Computed values

Compound	Symmetry	Method	Remark	Highest optical phonon frequency at Γ [cm-1]	experimental value
ZrVO3(PO4)	#147	r2SCAN meta-GGA	without LO-TO splitting	1152	-
ScTaO4	#30	r2SCAN meta-GGA	without LO-TO splitting	856	-
BeBC3N3	R3m	r2SCAN meta-GGA	without LO-TO splitting	2276	-
ordered K0.5Na0.5BO2	#5	r2SCAN meta-GGA	without LO-TO splitting	1564	-
LiTl2YCl6	#225	r2SCAN meta-GGA	without LO-TO splitting	302	-
TbVO4	#141	r2SCAN meta-GGA	without LO-TO splitting	915	highest zone-centre phonon = 885 cm⁻¹ (Raman)
BaTeO3	#11	HSE06 hybrid DFT	without LO-TO splitting	769	highest zone-centre phonon = 750 cm⁻¹ (infrared absorption)
MgHfF6	#148	r²SCAN+rVV10	without LO-TO splitting	644	-